PW91 predicts that WMo₂ [Fmmm] (biaxially strained by -1.5% in the (001) plane) has a density of states within about 0.2 eV of the Fermi energy of 0.552 states/eV per atom and an average Fermi velocity of 7.723 10⁵ m/s.
MS2 predicts that β-FeB [Pnma] (+2.4% biaxial strain in the (001) plane) has a density of states within about 0.2 eV of the Fermi energy of 0.597 states/eV per atom, a near-EF spin polarization of -52.10 % and a highest spin magnetic moment among all atomic sites of 1.282 μB. Experiment gives unstrained FeB (Pnma) an ordered moment of 1.1 μB (for Fe, 4 K, magnetisation).